HSE06 gives h-BN (uniaxial strain ∥ [11-20]: +1%) a calculated smallest direct gap of 5.901 eV. As measured, BN (hexagonal (h-BN), P63/mmc) has a smallest direct gap of 6.4 eV (film, 300 K, photocurrent spectroscopy).

HSE06 gives wurtzite AlAs (under an applied pressure of 1 GPa) a calculated smallest direct gap of 2.588 eV. In experiments on AlAs (F-43m) at ambient pressure, the smallest direct gap is 3.02 eV (298 K, at zone centre).

HSE06+D3(BJ) predicts that In2BiSbS2 (Cm) (uniaxial strain ∥ [010]: -1%) has a calculated smallest direct gap of 1.308 eV, an energy relative to the unstrained cell of 0.351 meV/atom and a uniaxial stress, positive in tension of -0.414 GPa.

r²SCAN predicts that ordered Hg0.75Cd0.25Se (R3m) has a density of 7.278 g/cm³, a mean distance to the nearest neighbour of 2.670 Å, a lattice constant a of 4.367 Å, a lattice constant c of 42.70 Å and a mean distance from the Cd site to its 4 nearest neighbours of 2.661 Å.

r²SCAN gives Fe5Co3 (R32) a density of 8.181 g/cm³, a mean distance to the nearest neighbour of 2.325 Å, a lattice constant a of 6.396 Å, a lattice constant c of 7.839 Å and a mean distance from the Co site to its 14 nearest neighbours of 2.631 Å.

r2SCAN-L gives SrPd2In (P63/mmc) (remark: doubtful: it includes the strain energy of another functional's geometry) a formation energy of -0.66 eV/atom.

EV93 predicts that CuZn2AlTe4 (I-42m) has a hole mass (harmonic mean over directions) of 0.334 m_e.

r²SCAN gives CaMnCr4Se8 (F-43m) (uniaxial strain ∥ [111]: +1%) a volume of 23.1 Å³/atom.

HSE06 predicts that fluorite-type SrCl2 (under biaxial strain of +1.2% in the (111) plane) has a calculated band gap of 6.44 eV. Experiment gives unstrained SrCl2 (Fm-3m) a band gap of 7.5 eV.

r2SCAN+D3(BJ) predicts that C2Cl4S2 (P21/c) has a lowest optical phonon at the zone centre (negative if imaginary) of 13.31 cm⁻¹.

PBEsol predicts that HfTa2W3C6 (P4/mmm) has a bulk modulus of 350 GPa.

HSE06 predicts that Sr2SnI6 (C2/m) has a calculated smallest direct gap of 3.186 eV.

BLYP gives RuPtAgAl3 (Amm2) a formation energy of -0.46 eV/atom.

r2SCAN+SOC predicts that Cs2SnZn2Te4 (C2/m) has a hole mass (harmonic mean over directions) of 0.816 m_e.

vdW-DF3-opt2 gives InMoO4F (C2/m) (at 3 GPa) a volume of 14.8 Å³/atom.

PBEsol gives Ti2Cu2C (R-3m) an elastic constant C33 of 205.9 GPa, an elastic constant C44 of 60.18 GPa, a Drude plasma energy (mean over directions) of 2.576 eV, a Drude plasma energy (in the basal plane) of 2.486 eV, a Drude plasma energy (along c) of 2.749 eV and a resistivity times mean free path, ρλ (mean over directions) of 21.56 10⁻¹⁶ Ω m².

HSE06 predicts that Ti5S2Se6Te2 (P3m1) (-1% biaxial strain in the (0001) plane) has a calculated band gap of 0.00 eV.

LAK predicts that ordered ZnSe0.5Te0.5 (R-3m) has a calculated band gap of 0.00 eV. Experimentally, ZnSe0.5Te0.5 (alloy, F-43m) has a band gap of 2.12 eV.

PET-OMat-S (machine-learned potential) predicts that TiZn3 (P63/mmc) has a formation energy of -0.21 eV/atom.

PET-OMat-S (machine-learned potential) predicts that Zr2MoPd (Fm-3m) has a volume of 18.5 Å³/atom.

PBEsol gives SrMgSe2 (R-3m) (under biaxial strain of +0.5% in the (0001) plane) a calculated band gap of 2.17 eV.

r²SCAN gives ScNbO4 (F-43m) (on the lattice of AlNbO4) a static dielectric constant of 5.9.

PBE0 gives Al4SiC4 (P63mc) (uniaxial strain ∥ [1-100]: +3%) (remark: without LO-TO splitting) a highest zone-center phonon frequency of 934 cm-1.

PBEsol predicts that FeCo2Ir6 (P-31m) (remark: not the ground state) has a bulk modulus of 323 GPa.